DFT results

Calculations on hafnium oxide (#29) (-2% biaxial strain in the (100) plane) with DFT (r2SCAN) yield an atomic volume of 10.8 Å³/atom. Experimentally, unstrained HfO2 (P21/c) has a volume of 11.53 Å³/atom (diffraction). With SevenNet-0+D3(BJ) (machine-learned potential), we obtain for CaMgSn2O6 (#44) an atomic volume of 12.1 Å³/atom. With GFN1-xTB (tight binding), we obtain for SnBi2Se2Te2 (#160) (-1.6% biaxial strain in the (0001) plane) an atomic volume of 26.3 Å³/atom. With HSE06+D3(BJ), we obtain for Hf2TiTe6 (#164) (-1% biaxial strain in the (0001) plane) an atomic volume of 26.4 Å³/atom. With r2SCAN0, we obtain for HgZnO2 (#160) an atomic volume of 14.0 Å³/atom. With DFT (PBEsol), we obtain for In3Al4P7 (#160) (+2.4% uniaxial strain along [1-100]) an atomic volume of 22.7 Å³/atom. With GFN1-xTB (tight binding), we obtain for Al3PAs2 (#44) (-3% biaxial strain in the (001) plane) an atomic volume of 20.9 Å³/atom. With DFT (PBEsol), we obtain for NaBrCl2 (#166) an atomic volume of 25.6 Å³/atom. Calculations on HfTiVN3 (#44) with hybrid DFT (HSE06) yield an atomic volume of 9.9 Å³/atom. Calculations on GeSiC2 (#115) (+1.2% biaxial strain in the (001) plane) with DFT (r2SCAN) yield an atomic volume of 11.3 Å³/atom. With DFT (PBEsol), we obtain for Au4Sn (#87) an atomic volume of 18.1 Å³/atom. Calculations on Ir5Co3 (#123) with HISS (remark: doubtful: the cell isn't fully relaxed) yield an atomic volume of 13.8 Å³/atom. Calculations on Sn2Ge3C (#44) with AM05 yield an atomic volume of 22.1 Å³/atom. With HISS, we obtain for Zr4CuPdAs6 (I-42m) an atomic volume of 18.4 Å³/atom. With r2SCAN+rVV10, we obtain for ZnNi2V2O8 (#64) an atomic volume of 10.6 Å³/atom. Calculations on W3Ti (#223) with EAM (force field) yield an atomic volume of 16.6 Å³/atom. With MS0, we obtain for Sc4AuAg3 (#123) an atomic volume of 19.7 Å³/atom. Calculations on LaAuO2 (#166) with OFR2 yield an atomic volume of 19.0 Å³/atom. Calculations on NbMn (#221) with DFT (r2SCAN) yield an atomic volume of 14.2 Å³/atom. Calculations on SnGe (#8) with optB86b-vdW yield an atomic volume of 28.1 Å³/atom. With r2SCAN+SOC, we obtain for Sr2CaSbBr2Cl (#123) an atomic volume of 35.4 Å³/atom. With DFT (r2SCAN), we obtain for TaTiSi2C4 (#156) an atomic volume of 12.0 Å³/atom. Calculations on InScB2As4 (#121) with DFT (PBEsol) yield an atomic volume of 18.9 Å³/atom. With Stillinger-Weber (force field), we obtain for Zn5S4Se (Imm2) an atomic volume of 20.5 Å³/atom.